First-principles data

A-type lanthanum sesquioxide, uniaxial strain ε = -1.5% along [1-100]; DFT (PBEsol); avg. transverse strain εT 0.670 %
FeIrPtNi (space group P2/m, monoclinic), in the FeCoPtNi lattice; DFT (PBEsol); computed band gap Eg 0.00 eV
hcp elemental cadmium, (10-10) biaxial strain, ε = -1.5%; DFT (PBEsol) (remark: without LO-TO splitting); ω_max(Γ) 103 cm^-1
YLuAl2O6 (space group R3), on the lattice of LuBiAl2O6; SCAN; electron effective mass m* 0.42 m₀
In7AlAs8 (space group Pmm2, orthorhombic); PET-OMAD-S (machine-learned potential); volume 27.5 Å^3/atom
LaCoAl4 (space group Pmma, orthorhombic); SCAN; density of states within about 0.4 eV of the Fermi energy 0.260 states/eV per atom
Fe2Co3Pt (space group Cmmm, orthorhombic), (100) biaxial strain, ε = +1.6%; PET-OMat-S (machine-learned potential); elastic strain energy 6.666 meV atom⁻¹; mean in-plane stress (negative in compression) 5.282 GPa
ZrTaC2 (space group P4/mmm, tetragonal), +2.25% shear deformation between [001] and [110]; DFT (PBEsol) (remark: without LO-TO splitting); ω_max(Γ) 640 cm^-1
Rb4Ca3CdCl12 (space group Im-3m, cubic), uniaxial strain ε = -0.75% along [001]; DFT-LDA; volume 27.8 Å^3/atom
Ti6InPb (space group P-6m2, hexagonal), (11-20) biaxial strain, ε = -3%; DFT-LDA; (11-20) out-of-plane strain 5.887 %
copper difluoride (CuF2) (space group Pbca, orthorhombic), uniaxial strain ε = +0.5% along [100]; LDA+U; largest local spin magnetic moment μ_spin 0.775 μ_B; elastic strain energy 0.069 meV atom⁻¹; axial stress under uniaxial loading (tensile positive) 0.456 GPa [measured: CuF2 (P21/c): ordered moment = 0.75 μB (for Cu, at 1.9 K, by neutron diffraction, on a powder)]
NbMoTe4, 2D sheet; r2SCAN meta-GGA; density of states within about 0.2 eV of the Fermi energy 0.311 states/eV per atom
Au2PtSnO4 (space group P-3m1, trigonal); DFT (PBE); computed band gap Eg 0.00 eV
hexagonal tungsten monocarbide (space group P-6m2, hexagonal), ε_biax = -4.5% in the (0001) plane, all other strains zero; PET-OMat-S (machine-learned potential); softest optical mode frequency at q = 0 (negative if unstable) 670.2 cm^-1
cubic Rb2SiF6 (space group Fm-3m), +1% uniaxial strain along [001]; DFT (PBEsol); computed smallest direct gap 7.217 eV
ScInAlN3 (space group Cm, monoclinic), Cm chemical order, 57% hetero-pairs; DFT (PBE); energy per atom referenced to the Cc atomic arrangement 5.412 meV atom⁻¹
CsBa2PCl2 (space group P-6m2, hexagonal); DFT-LDA (remark: doubtful); harmonic mean of the directional hole effective masses 2.738 m₀
BiSbI6, 2D sheet, uniaxially strained by -2% along a shortest lattice vector; DFT (PBE); average nearest-neighbour interatomic distance 3.064 Å; height difference Δz between the highest and lowest atoms 3.633 Å; minimum first-shell coordination distance d_min of I 3.055 Å; distance from iodine to the furthest atom in its first coordination sphere 3.119 Å; in-plane strain perpendicular to the loading direction 0.691 %
Sr3ZrHfTiO9 (space group Amm2, orthorhombic), (100) biaxial strain, ε = -0.75%; DFT-LDA; harmonic mean of the directional hole effective masses 1.331 m₀; elastic strain energy 1.966 meV atom⁻¹; mean in-plane stress (negative in compression) -3.004 GPa
Fe2PtNi (space group I4/mmm, tetragonal); MACE-MPA-0 (machine-learned potential); volume 12.8 Å^3/atom
Sn2S2SeTe (space group P3m1, trigonal), (0001) biaxial strain, ε = +2%; PBE+D3(BJ); lattice constant a 3.875 Å; c-axis length 11.78 Å; D_calc 5.507 g/cm³; average nearest-neighbour interatomic distance 2.712 Å; minimum first-shell coordination distance d_min of S 2.646 Å; distance from sulfur to the furthest atom in its first coordination sphere 2.647 Å
HfTiSi2 (space group Pmc2_1, orthorhombic), +2.4% [100] uniaxial strain, lateral dimensions fixed; DFT (PBEsol); average nearest-neighbour interatomic distance 2.547 Å; minimum first-shell coordination distance d_min of Hf 2.624 Å; distance from hafnium to the furthest atom in its first coordination sphere 2.837 Å
SnSi3Ge4 (space group Cm, monoclinic); DFT (PBE); density of states within about 0.4 eV of the Fermi energy 0.074 states/eV per atom; energy measured from that of the Cm ordering with an unlike-pair fraction of 33% 8.736 meV atom⁻¹
Mg5Hg2SeTe6 (space group Imm2, orthorhombic); r2SCAN meta-GGA; formation energy -0.85 eV atom⁻¹